Simulation summary

DFT-PBEsol predicts that AcRbS₂ (P6₃/mmc) has a formation energy per atom of -1.90 eV atom⁻¹. PET-MAD-S 1.6 (machine-learned potential) predicts that TiSnF₆ (Fm-3m) has an average volume per atom of 19.5 A^3/atom. DFT-HSE06 predicts that RhV (Pmma) has a frequency of the lowest Γ-point optical mode (negative values denote imaginary frequencies) of -64.30 cm^-1. DFT-HSE06 predicts that wolframite-type GaTaO4 (P2/c) (+1% uniaxial strain along [100], other dimensions held) has a calculated min. direct gap of 5.346 eV. DFT-PBEsol predicts that TiZrZnMgN₄ (P2/m) has a formation energy per atom of -1.16 eV atom⁻¹. DFT-PBEsol predicts that GdPd2In (Fm-3m) (-1% biaxial strain in the (001) plane) has an average volume per atom of 18.9 A^3/atom. In experiments on unstrained GdPd2In (Fm-3m), the volume is 19.27 Å³/atom (diffraction). DFT-r2SCAN predicts that HgAg₂SiSe₄ (Pmn2₁) has a harmonic average of the effective mass of holes over crystal directions of 0.712 m₀. DFT-r2SCAN predicts that RuRh2Ag (P4/mmm) has an average volume per atom of 14.5 A^3/atom. DFT-PBEsol predicts that Bi₂Sc₆SbS₃ (C2/m) (ε_[010] = -1.6%, uniaxial) has a frequency of the lowest Γ-point optical mode (negative values denote imaginary frequencies) of 69.72 cm^-1. PBEsol+DMFT gives Ni₄LuGe (F-43m) (constrained to the LuNi₄Sn lattice) a largest paramagnetic-state d-shell local moment at long times of 0.118 μB, a maximum instantaneous local moment of a d shell of 1.024 μB and a quasiparticle mass enhancement factor m*/mb of 1.530. r²SCAN+SOC gives Ta3Pd2 (I4/mmm) a density of electronic states g(E) within roughly 0.2 eV on either side of the Fermi level of 0.659 states/eV per atom. DFT-HSE06 gives LuS₂ (C2/m) a calculated E_gap of 2.87 eV. optB88-vdW gives Nb₃TaP₂N₂ (Cm) (remark: doubtful: it includes the strain energy of another functional's geometry) a formation energy per atom of -1.01 eV atom⁻¹. DFT-r2SCAN predicts that BiSbIn2O6 (Pmn21) (-1% uniaxial strain along [001]) (remark: without LO-TO splitting) has a highest-frequency Γ mode without LO–TO splitting of 571 cm^-1. DFT-r2SCAN predicts that Ga₂Ca₃As₄ (C2/c) (remark: doubtful) has a static k value of 20.4. optPBE-vdW gives PbGe₂Si₅ (R3m) a density of electronic states g(E) within roughly 0.2 eV on either side of the Fermi level of 0.104 states/eV per atom.